rhombohedral WPd4 (space group R-3m)
functional: hybrid DFT (HSE06)
atomic volume: 15 Å³/atom

ε-Ti2N (space group P42/mnm), +2.4% biaxial strain in the (110) plane, other dimensions held
functional: r2SCAN+rVV10
computed band gap: 0.0 eV

tetragonal Mg2Co2Si (space group P4/mbm)
functional: SevenNet-l3i5 (machine-learned potential)
lowest zone-center optical phonon frequency (negative if imaginary): 58.02 cm⁻¹

cubic SrSiCl6 (space group Fm-3m), in the BaSiCl6 lattice
functional: hybrid DFT (HSE06)
remark: doubtful
mh* (harmonic average over directions): 2.610 m₀

fct PtFe, biaxial ε∥ = +0.8%, (001) plane
functional: PET-OMat-S (machine-learned potential)
remark: not the ground state
total energy per atom referenced to zero strain: 1.976 meV/atom
average of the two in-plane principal stresses (tension taken as positive): 2.949 GPa

CsCl-type TiIr
functional: DFT (r2SCAN)
atomic volume: 15 Å³/atom
experiment: TiIr (P4/mmm): volume = 14.74 Å³/atom (diffraction)

orthorhombic Co5Ni (space group Cmmm)
functional: EAM (force field)
lowest zone-center optical phonon frequency (negative if imaginary): 178.2 cm⁻¹

Be8HfNb3 (space group Fmmm)
functional: hybrid DFT (HSE06)
remark: doubtful: it includes the strain energy of another functional's geometry
formation enthalpy: -0.2 eV per atom